Calculated properties

## La₄Si₃O₁₂ (space group R-3m, #166)
MACE-MPA-0 (machine-learned potential) results
atomic volume: 11.1 Å^3/atom

## Se (space group C2)
PBE+D3(BJ) results
highest Γ-point phonon frequency of the simulation cell: 220.0 cm^-1

## PtNiGeSi (space group P4mm, #99)
GGA-PBEsol results
cell length a: 3.317 angstrom
lattice parameter c: 4.959 angstrom
calculated density: 10.79 g/cc
average nearest-neighbor distance ⟨dNN⟩: 2.440 angstrom
shortest interatomic distance: 2.421 angstrom

## carbon dioxide (CO₂) (space group P6₂22, #180)
GGA-PBEsol results
heat of formation: -0.71 eV per atom

## Bi₂InSbTe₆ (space group Cm, #8), 2D sheet, layer count 2
DFT-LDA results
calculated lowest direct band-gap energy E_dir: 0.538 eV

## CuSnO₂ (copper tin oxide) (space group P4mm, #99), 2D sheet, layer count 3
PBE+D3(BJ) results
remark: doubtful: the k-mesh, or the interpolation on it, may be too coarse
cleavage energy: 0.48 J m⁻²

## Ti9WGe6 (space group Amm2), Si substituting for Ge (site 2 of 4), 1 in 12
SevenNet-0 (machine-learned potential) results
ΔE_sub: -0.34 eV

## ordered InSe₀.₅S₀.₅ (space group Pm, #6)
PET-MAD-S 1.6+D3(BJ) (machine-learned potential) results
atomic volume: 27.7 Å^3/atom

## WSSe (space group R3m, #160), 2D sheet, layer count 2
PBE+D3(BJ) results
remark: doubtful
ionisation energy: 4.26 eV

## HgGeBrCl₅, 2D sheet
HSE06@PBE results
calculated bandgap energy: 3.40 eV

## B2 MgLi, (110) surface, slab thickness = 4.8 Å
PET-OMat-S (machine-learned potential) results
E_surf: 0.58 J m⁻²

## cubic potassium antimonide, (110) surface, slab thickness = 11.9 Å
PET-MAD-S 1.6 (machine-learned potential) results
E_surf: 0.27 J m⁻²

## ordered Mg₀.₅Zn₀.₅Te (space group P3m1, #156), P incorporated on the Te sublattice (next to 3 Mg and 1 Zn), 1 out of 18
GGA-PBEsol results
cell length a: 4.367 angstrom
lattice parameter c: 7.281 angstrom
average bond length at the dopant site (4 nearest neighbors): 2.421 angstrom
relative change in volume per atom: -1.871 %

## crednerite CuMnO₂, Cd incorporated on the Mn sublattice, 1 out of 9
HSE results
remark: not the ground state
cell spin magnetic moment: 31 μB
max. atomic spin moment ms: 3.387 μB

## Al₄AsSb₂P (space group Pm, #6), neutral As-on-P antisite, 32-atom simulation cell, with respect to the elemental phases
vdW-DF results
remark: doubtful: it includes the strain energy of another functional's geometry
defect formation enthalpy ΔHf: 0.27 eV

## In₂GaAl₂N₅ (indium gallium aluminum nitride) (space group R3m, #160), neutral In-on-Al antisite (site 1 of 2), 30 atoms per supercell
GGA-PBEsol results
calculated largest eigenvalue gap in the neighborhood of the Fermi level: 0.623 eV
calculated energy separation between the highest filled and lowest empty states: 0.623 eV

## ordered Mg₀.₅Zn₀.₅O (space group P3m1, #156), (11-20) surface, slab thickness = 6.6 Å
HSE06@PBE results
calculated bandgap energy: 3.78 eV
observed: Mg0.5Zn0.5O (alloy, P63mc): band gap = 4.5 eV (film)

## Ta₂HfSi₆ (tantalum hafnium silicide) (space group C222, #21)
GGA-PBE results
electronic density of states near the Fermi level (within about 0.2 eV): 0.210 states/eV per atom

## Zr₃Cu₃PdSi₂ (zirconium copper palladium silicide) (space group P-62m, #189)
SevenNet-l3i5 (machine-learned potential) results
heat of formation: -0.62 eV per atom

## NaLiTiCoO4 (space group Cm)
GGA-PBE results
atomic volume: 10.2 Å^3/atom

## LaAu₂Sn intermetallic (space group Fm-3m, #225)
GGA-PBE results
cell length a: 7.264 angstrom
calculated density: 11.29 g/cc
average nearest-neighbor distance ⟨dNN⟩: 3.145 angstrom
shortest interatomic distance: 3.145 angstrom

## β-tin nitride, (0001) surface, slab thickness = 6.9 Å
GGA-PBEsol results
E_surf: 1.38 J m⁻²

## beta-lead(II) oxide (space group Pbcm, #57)
HSE06+D3(BJ) results
calculated bandgap energy: 2.99 eV
observed: band gap = 2.8 eV (massicot (β), approximate value)

## ordered In₀.₅Ga₀.₅N (space group P3m1, #156), (11-20) surface, slab thickness = 5.0 Å
DFT-LDA results
E_surf: 1.71 J m⁻²

## ordered Sn₀.₂₅Si₀.₂₅Ge₀.₅ (space group R3m, #160), neutral Ge-on-Si antisite, 28-atom simulation cell, with respect to the elemental phases
GGA-PBE results
defect formation enthalpy ΔHf: -0.17 eV

## zinc germanium nitride (ZnGeN₂) (space group R3m, #160)
PET-OMat-S+D3(BJ) (machine-learned potential) results
bulk elastic modulus: 149 GPa

## galaxite (manganese aluminate)
r²SCAN results
max. atomic spin moment ms: 3.944 μB
observed: ordered moment = 3.7 μB (spinel, for Mn, neutron diffraction)

## GeO2 (space group Pa-3), (001) surface, 9.5 Å film
PBEsol+D3 results
ionisation energy: 7.57 eV

## scandium aluminate (ScAlO₃) (space group R-3c, #167)
AM05 results
atomic volume: 9.5 Å^3/atom
observed: ScAlO3 (Pnma): volume = 9.30 Å³/atom (283 K, diffraction)

## LuNiZnIn intermetallic (space group F-43m, #216)
GGA-PBE results
remark: doubtful
electronic density of states near the Fermi level (within about 0.4 eV): 0.424 states/eV per atom

## ZrTiGe2Si2 (space group C2), (100) surface, 8.7 Å film
GGA-PBE results
vacuum work function: 4.00 eV

## Ga₃PAs₂ (space group Imm2, #44), (010) surface, slab thickness = 18.0 Å
DFT-LDA results
remark: doubtful: it includes the strain energy of another functional's geometry
E_surf: 0.81 J m⁻²